HfP2S6 in Fdd2 by PBEsol → hole eff. mass (directional harmonic avg.) 1.495 mₑ
NbSiC2 in P3m1 by PET-OMAD-S (machine-learned potential) → volume per atom 12.2 Å^3/atom
GaZn4AuOs2 in R-3m by PET-OMAD-S (machine-learned potential) → volume per atom 14.0 Å^3/atom
GaLu5Y2N8 in P4/mmm by PBE (remark: doubtful: it includes the strain energy of another functional's geometry) → heat of formation -1.47 eV atom⁻¹
TiZr2HfO8 in I-4, under uniaxial strain of +2% in the [001] direction by PBE → electron effective mass 2.90 mₑ
NbTaC2 in P4/mmm by optB88-vdW → N(E) within ~0.2 eV of EF 0.338 states/eV per atom, average electron speed at the Fermi level 8.615 10⁵ m/s
Al2GaN3 in Cmc21, +1.5% shear, axes [010] and [100] by PBE0@PBE → computed energy band gap 5.42 eV [experimental value: Al2GaN3 (alloy, P63mc): band gap = 4.87 eV (film, optical transmittance and reflectance)]
Mn3NiP in P4/mmm by PBEsol (remark: not the ground state) → net magnetization 1.83 μ_B/atom
Cd4HfSnO8 in P2/m by SevenNet-l3i5 (machine-learned potential) → volume per atom 13.3 Å^3/atom
Cd4MgO5 in P63mc by PBE (remark: doubtful: so small a gap may close between the k-points) → computed energy band gap 0.08 eV
Au5HBr4 in I4/mmm by HSE03 → computed energy band gap 0.53 eV
VCoSi2 in P21 by PBEsol → volume per atom 11.8 Å^3/atom
Pb2ZrTiO6 in Pmm2, +1.5% biaxial strain in the (010) plane by MACE-MPA-0 (machine-learned potential) (remark: doubtful: it relaxed to a cell whose proportions differ from the given one's by over 8%) → volume per atom 15.0 Å^3/atom
Al3PAsSb in P3m1, -4.5% biaxial strain in the (0001) plane, other dimensions held by LDA → E_strained − E_unstrained 55.04 meV per atom, direction-averaged in-plane stress σip (positive for tension) -8.890 GPa
cubic TiSrO3, under uniaxial strain of +1.5% in the [111] direction by rigid-ion Morse (force field) → lowest ω_opt(Γ) (< 0 if imaginary) 157.0 cm^-1
InBAsSb in R3m by r2SCAN (remark: without LO-TO splitting) → top zone-centre optical mode 604 cm^-1